Computed values

monoclinic hafnium oxide (space group P21/c), under biaxial strain of -1% in the (001) plane; PBE; average in-plane normal stress (+ tensile, − compressive): -4.150 GPa
W2CuPt (space group Pmm2); SevenNet-l3i5 (machine-learned potential); min. optical phonon freq. at Γ (imag. as negative): 31.21 cm-1
paraelectric lithium niobate, under biaxial strain of -1% in the (11-20) plane; HSE06@PBE; computed E_gap: 4.48 eV [experimental value: unstrained LiNbO3 (R3c): optical gap 3.83 eV (optical absorption)]
ordered Ge0.75Si0.25 (space group P3m1), under biaxial strain of -0.75% in the (0001) plane; r²SCAN (remark: without LO-TO splitting); highest optical phonon frequency at Γ: 409 cm-1
CuInF4 (space group C2/m), under biaxial strain of -2.4% in the (001) plane; PBEsol (remark: doubtful); lattice constant b: 7.149 Å
In2AlBi3 (space group P3m1); PBEsol; atomic volume: 35.9 Å³/atom
MgGe2HfO5 (space group P3m1); rVV10; atomic volume: 15.3 Å³/atom
CuGeO2 (space group P4/nmm); r²SCAN; electronic DOS in a window of about ±0.2 eV centered on the Fermi energy: 0.257 states/eV per atom
ordered GaP0.75Sb0.25 (space group Cm); PET-OMat-S (machine-learned potential); atomic volume: 22.9 Å³/atom
Mg3SnGe2Si2N8 (space group P1); PET-OMat-S (machine-learned potential) (remark: without LO-TO splitting); highest optical phonon frequency at Γ: 920 cm-1
Ba5Ta2V2O15 (space group P-3m1); PBE+U; maximum atom-resolved spin moment: 0.000 μB
ordered EuS0.5Te0.5 (space group P4/mmm); HSE06; maximum atom-resolved spin moment: 6.720 μB